{"compound": "ZrIr2Au", "space_group": "P4/mmm", "system": "-2% uniaxial strain along [001]", "method": "HSE", "D(E) averaged from about 0.2 eV below to about 0.2 eV above EF [states/eV per atom]": 0.531, "average Fermi velocity [10⁵ m/s]": 5.094}
{"compound": "ZrVCu2Ga4", "space_group": "P4mm", "method": "PET-OMat-S (machine-learned potential)", "elastic stiffness c44 [GPa]": 64.25, "VRH Poisson's ratio": 0.272, "longitudinal sound velocity vl (polycrystalline) [km/s]": 4.806, "aggregate shear-wave velocity VS [km/s]": 2.690, "θD from the mean sound velocity [K]": 356.7}
{"compound": "Mn2BaGe2", "space_group": "#139", "system": "+2% biaxial strain parallel to (001)", "method": "GGA-PBEsol", "lattice parameter a [Å]": 4.109, "lattice parameter c [Å]": 12.08, "density [g cm⁻³]": 6.391, "mean NN distance [Å]": 2.604, "min. Ge–1NN distance [Å]": 2.405, "distance from germanium to the furthest atom in its first coordination sphere [Å]": 2.405, "measured": "unstrained Mn2BaGe2 (I4/mmm): a = 4.473, c = 10.98 Å (270 K, neutron powder diffraction)"}
{"compound": "Ti3Sn", "space_group": "Pm-3m", "system": "+1.6% biaxial strain in the (001) plane", "method": "HSE12s", "calculated band gap [eV]": 0.0}
{"compound": "Au9CuNi2", "space_group": "Cmmm", "method": "HSE", "D(E) averaged from about 0.4 eV below to about 0.4 eV above EF [states/eV per atom]": 0.312}
{"compound": "ScNaTe2", "space_group": "#166", "method": "LDA", "onset energy of strong light absorption (abs. coeff. 10/μm) [eV]": 1.376, "reflectivity at 589 nm [%]": 39.45, "RI at 589 nm": 3.117, "absorption index k at 589 nm": 1.908, "RI at 193 nm": 1.458, "absorption index k at 193 nm": 2.033}
{"compound": "VMo2Se2Te4", "space_group": "#156", "system": "+1% biaxial strain parallel to (0001)", "method": "PBEsol+DMFT", "largest long-lived d-shell local moment in the paramagnetic state [μB]": 0.761, "largest instantaneous d-electron local moment [μB]": 1.927, "quasiparticle mass renormalization": 1.635}
{"compound": "TaSe2", "space_group": "R-3m", "method": "LDA", "remark": "doubtful: it includes the strain energy of another functional's geometry", "formation enthalpy [eV per atom]": -0.8}
{"compound": "Mg3Pd4Hg2", "space_group": "P-3m1", "method": "HSE", "remark": "doubtful: it includes the strain energy of another functional's geometry", "formation enthalpy [eV per atom]": -0.6}
{"compound": "VAu3SSe3", "space_group": "#160", "method": "optB88-vdW", "cell volume per atom [Å³/atom]": 27}
{"compound": "PbZrSr2O6", "space_group": "#51", "method": "TPSSh", "calculated band gap [eV]": 3.0}
{"compound": "Zr2Nb2C3", "space_group": "C2/m", "method": "HISS", "D(E) averaged from about 0.2 eV below to about 0.2 eV above EF [states/eV per atom]": 0.240}
{"compound": "hexagonal C40 titanium disilicide", "system": "+1% biaxial strain parallel to (10-10)", "method": "GGA-PBEsol", "calculated band gap [eV]": 0.0, "measured": "unstrained TiSi2 (face-centred orthorhombic, Fddd): band gap 0 eV (a metal, no gap)"}
{"compound": "Ca3BaO4", "space_group": "#221", "system": "constrained to the SrCa3O4 lattice", "method": "LDA", "calculated Eg (direct) [eV]": 1.740}
{"compound": "Co8MoWTi2", "space_group": "#156", "system": "+1.8% shear deformation between [0001] and [1-100]", "method": "optPBE-vdW", "D(E) averaged from about 0.4 eV below to about 0.4 eV above EF [states/eV per atom]": 1.495, "spin polarisation near the Fermi level [%]": -17.87, "largest single-site spin moment (m_max) [μB]": 1.037}
{"compound": "SnTa2O6", "space_group": "C2/c", "method": "HSE", "onset energy of strong light absorption (abs. coeff. 10/μm) [eV]": 3.496, "reflectivity at 589 nm [%]": 17.11, "RI at 589 nm": 2.411, "absorption index k at 589 nm": 0.000, "RI at 193 nm": 2.325, "absorption index k at 193 nm": 1.451, "measured": "refractive index 2.499 (at 589 nm, greatest principal value)"}